DFT results

Mo2NbTaS8 (space group Imm2, orthorhombic) was studied in GFN1-xTB (tight binding), where its volume equals 17.2 Å³ per atom.

CoP3 (space group Im-3) (+1.5% biaxial strain in the (111) plane) was studied in PET-MAD-S 1.6 (machine-learned potential), where its volume equals 14.7 Å³ per atom. Experimentally, unstrained CoP3 (Im-3) has a volume of 14.33 Å³/atom (diffraction).

Within MACE-MPA-0 (machine-learned potential), HfTi6C7 (space group R-3m) (at 12 GPa) is found to have a volume of 10.1 Å³ per atom.

K2TaNbSe6 (space group Fm-3m) (at 4 GPa) was studied in r²SCAN, where its volume equals 25.1 Å³ per atom.